Pt by r2SCAN => volume 15.3 Å^3/atom; vs experimental value: volume = 15.09 Å³/atom (diffraction)
Hg2MgSeTe2 in I-4m2, (100) surface, 6.9 Å film by rSCAN => E_vac − E_VBM 5.47 eV
CdZn3S2Se2 in Cm, neutral native Se interstitial, biaxially strained by +2.4% in the (11-20) plane (ordered-cell indices), supercell of 32 atoms by PBEsol => largest displacement magnitude among host-lattice atoms 1.707 Å
GeSiO4 in Pmn21, (100) surface, 7.0 Å film by PBEsol => electron affinity (EA) 5.82 eV
SnO2 (tin oxide) in P3_121 by HSE06@PBE => calculated minimum direct band gap 3.446 eV; vs experimental value: SnO2 (rutile, P42/mnm): band gap = 3.7 eV
MoWO4Cl4 in Pm by rev-vdW-DF2 => heat of formation -1.68 eV/atom
Ga2NAs(11-20) in R3m, t_film = 3.6 Å by PBE => E_vac − E_VBM 4.38 eV
MgNi2O3 (magnesium nickel oxide) in P-3m1, (10-10) facet, t_film = 7.7 Å by PBEsol (remark: doubtful) => maximum site-projected spin moment 0.983 μ_B